When CaZrN₂ (space group I4₁/amd, No. 141) is calculated with DFT (r2SCAN), the energy of formation is -1.68 eV per atom.
When the Ti₁₂Sn₃GeO₃₂ (011) surface (space group C2, No. 5) is calculated with DFT (r2SCAN), the surface energy is 1.15 J/m².
When Pr₃Ni₆Si₂ (space group Im-3m, No. 229) is calculated with DFT (r2SCAN), the energy of formation is -0.48 eV per atom.
We ran DFT (r2SCAN) on ZrNi2B2 (space group I4/mmm) and found that its shear modulus is 152 GPa and its Young's modulus is 378 GPa.
We ran r²SCAN+rVV10 on Ga₂BiTe (space group P-3m1, No. 164) and found that its volume is 31.1 Å³ per atom.
When Heusler Ru2TiSn (space group Fm-3m) is calculated with DFT (r2SCAN), the bulk modulus is 225 GPa.
When Ba₂H₂S (space group P-3m1, No. 164) is calculated with r²SCAN+rVV10, the theoretical band gap is 2.33 eV.
We ran r²SCAN+rVV10 on Ag₂MgSnTe₄ (space group I-4, No. 82) and found that its volume is 33.0 Å³ per atom.
When Cu₁₂As₄S₁₃ tennantite is calculated with DFT (r2SCAN), the volume is 18.0 Å³ per atom. In the lab, Cu12As4S13 (I-43m) shows a volume of 18.24 Å³/atom (diffraction).
We ran r²SCAN+U on Sr₂GdMoO₆ (space group P2₁/c, No. 14) and found that its theoretical least direct gap is 1.29 eV.
We ran DFT (r2SCAN) on Fe₅Co₂ (space group R-3m, No. 166) and found that its volume is 11.5 Å³ per atom.
We ran DFT (r2SCAN) on Cu₂MnTe₂ (space group F-43m, No. 216) and found that its energy of formation is -0.25 eV per atom.